DFT results

## Li3N (P6/mmm), -1% biaxial strain in the (0001) plane
AM05 results
volume: 10.8 Å³/atom
experiment: unstrained Li3N (P6/mmm): volume = 11.36 Å³/atom (diffraction)

## L10 TiRh, (001)-plane biaxial strain: -1%
r2SCAN-L results
volume: 14.8 Å³/atom
experiment: unstrained TiRh (P4/mmm): volume = 14.60 Å³/atom (diffraction)

## TiMnO$_3$ (R3c, #161), at 5 GPa
DFT-r2SCAN results
volume: 10.4 Å³/atom
experiment: TiMnO3 (R-3) at ambient pressure: volume = 10.89 Å³/atom (diffraction)

## ordered Ge$_{0.75}$Si$_{0.25}$ (P2$_1$/m, #11), (001)-plane biaxial strain: -2%
DFT (LDA) results
volume: 20.5 Å³/atom

## Cs$_6$OSe$_2$ (P$\bar{3}$m1, #164), at 0.5 GPa
rev-vdW-DF2 results
volume: 36.4 Å³/atom

## KAlTe$_2$ (Immm, #71)
DFT-r2SCAN results
volume: 39.9 Å³/atom

## Li$_2$EuGeS$_4$ (I$\bar{4}$2m, #121), (100)-plane biaxial strain: -0.75%
DFT-PBEsol results
volume: 19.4 Å³/atom

## La$_3$Cu$_2$O$_7$ (I4/mmm, #139)
DFT-r2SCAN results
volume: 12.6 Å³/atom

## Au$_7$Ge (Fm$\bar{3}$m, #225)
DFT-r2SCAN results
volume: 17.7 Å³/atom

## K2NiF4-type calcium orthogermanate, uniaxial strain ε = +0.5% along [110]
vdW-DF-cx results
volume: 12.0 Å³/atom
experiment: unstrained Ca2GeO4 (Pnma): volume = 14.46 Å³/atom (295 K, diffraction)

## anti-Ruddlesden–Popper Ca$_4$As$_2$O, (100)-plane biaxial strain: +1.5%
DFT-PBEsol results
volume: 22.7 Å³/atom

## Au$_2$InBi$_2$ (P6$_3$/mmc, #194), at 4 GPa
DFT-r2SCAN results
volume: 25.1 Å³/atom

## C$_{38}$H$_{22}$ (P2$_1$/c, #14), at 2 GPa
PET-OMat-S+D3(BJ) (machine-learned potential) results
volume: 9.1 Å³/atom
experiment: C38H22 (P21/c) at ambient pressure: volume = 10.64 Å³/atom (173 K, diffraction)

## UGeO$_4$ (I4$_1$/amd, #141)
DFT-HSE06 results
volume: 13.6 Å³/atom
experiment: UGeO4 (I41/a): volume = 12.09 Å³/atom (diffraction)

## Pt2CuAl (Pmmm)
r2SCAN+D3(BJ)-ATM results
volume: 13.7 Å³/atom

## ScGeIO$_6$ (P312, #149)
MACE-MPA-0 (machine-learned potential) results
remark: doubtful: the cell's symmetry or starting geometry may have kept it from a lower structure
volume: 13.8 Å³/atom

## CsRbBr$_2$I$_4$ (R$\bar{3}$m, #166)
MS0 results
volume: 46.1 Å³/atom

## SeOH$_2$ (Pca2$_1$, #29), at 1.5 GPa
r2SCAN+D3(BJ) results
volume: 11.2 Å³/atom

## sulfur (I4/mmm, #139)
r2SCAN+D4 results
volume: 22.3 Å³/atom
experiment: S (Fddd): volume = 25.76 Å³/atom (298 K, diffraction)

## Sr$_2$Cu$_2$MgO$_2$Se$_2$ (I4/mmm, #139), at 4 GPa
DFT-PBEsol results
volume: 15.6 Å³/atom

## TiFeRhGe (F$\bar{4}$3m, #216)
DFT-PBEsol results
volume: 13.0 Å³/atom

## Fe$_2$Pt$_3$Co$_7$ (C2/m, #12)
SevenNet-l3i5 (machine-learned potential) results
volume: 12.2 Å³/atom

## Sc$_2$Sb$_2$Se$_3$Te$_3$ (Pm, #6), at 4 GPa
DFT-PBEsol results
volume: 24.9 Å³/atom

## Cu3NbS4 (I-42m)
DFT-HSE06 results
volume: 19.1 Å³/atom
experiment: Cu3NbS4 (P-43m): volume = 20.80 Å³/atom (294 K, diffraction)